HSE03 run on triclinic In4S4TeSe in P1 (remark: doubtful: the step to a band edge, which was taken from another method's bands, may not hold here) finished: calculated band gap = 0.0 eV
PBEsol run on TlSe-type TlInTe2 in I4/mcm (remark: doubtful: the cell's symmetry or starting geometry may have kept it from a lower structure) finished: calculated band gap = 0.0 eV [experiment: band gap 0.86 eV (indirect)]
GW (G₀W₀@PBE) run on monoclinic BiSbS3 in Cm finished: calculated band gap = 1.4 eV
RPBE run on InGa3O6 in R3 finished: calculated band gap = 1.9 eV [experiment: In0.5Ga1.5O3 (alloy, monoclinic beta-Ga2O3 type (dominant), C2/m): band gap 4.55 eV (film)]
PBEsol run on ZnO in F-43m, (110) surface, 9.7 Å film finished: calculated band gap = 1.1 eV [experiment: bulk ZnO (zinc blende, F-43m): band gap 3.27 eV]
HSEsol run on CrOCl, 2D sheet finished: calculated band gap = 3.3 eV
HSE06+D3(BJ) run on CuPt-ordered In2SbAs in R3m finished: calculated band gap = 0.0 eV [experiment: InAs0.50Sb0.50 (alloy, zinc blende, F-43m): band gap 0.11 eV (film, 5 K, magneto-infrared transmission)]
PBE0@PBE run on monoclinic Bi3SbSe3Te3 in Pm, 2D sheet, 2 ML finished: calculated band gap = 1.4 eV
AM05 run on (11-20) rhombohedral MoNaSO surface in R3m, t_film = 7.6 Å (remark: doubtful: the cells may differ in a second way, such as a distortion that only some of them made, so their differences needn't come from the stated change) finished: calculated band gap = 0.0 eV
PBE+D3 run on monoclinic Mg2CaI6 in C2/m finished: calculated band gap = 3.5 eV
r²SCAN run on ordered Mg0.5Cd0.5S, (11-20)-oriented film, ~8 Å thick ({110} of the parent cubic lattice) finished: calculated band gap = 2.9 eV
HSE06@PBE run on (100) monoclinic ordered KCl0.6Br0.4 surface in C2/m, t_film = 6.6 Å finished: calculated band gap = 4.4 eV
HSEsol run on Lu2VAsS8 in I-4m2 finished: calculated band gap = 1.7 eV
rev-vdW-DF2 run on GeSb2SeTe3 in R3m, sheet, 1 layer finished: calculated band gap = 0.3 eV
WC run on CsRb3Na2O6 in Pmm2 finished: calculated band gap = 0.9 eV
HSE06@PBE run on quartz (SiO2) in P3_221 finished: calculated band gap = 7.7 eV [experiment: band gap 9.0 eV (quartz, approximate)]
HSE06@PBE run on (0001) layered hexagonal AlN surface, t_film = 10.5 Å finished: calculated band gap = 4.5 eV [experiment: bulk AlN (wurtzite, P63mc): band gap 6.2 eV (300 K, direct)]
HSE03 run on Tl4V2O7 in P-3m1 finished: calculated band gap = 3.2 eV
LDA run on (11-20) rhombohedral Sn2CGe surface in R3m, t_film = 3.9 Å finished: calculated band gap = 0.5 eV
PBE run on rhombohedral AlScO3 in R3c finished: calculated band gap = 4.7 eV
PBE run on (010) orthorhombic CoB surface in Cmcm, t_film = 14.3 Å finished: calculated band gap = 0.0 eV [experiment: bulk CoB (Pnma): band gap 0 eV (a metal, no gap)]
r²SCAN run on ZrHfSi2 in P21/m, (010) surface, 5.6 Å film finished: calculated band gap = 0.0 eV
r²SCAN run on tetragonal ordered Mg0.5Zn0.5O in P4/mmm finished: calculated band gap = 2.3 eV [experiment: Mg0.5Zn0.5O (alloy): band gap 4.5 eV (film)]
r²SCAN+rVV10 run on Cu in Fm-3m, (001) surface, 10.7 Å film finished: calculated band gap = 0.0 eV [experiment: bulk Cu (Fm-3m): band gap 0 eV (a metal, no gap)]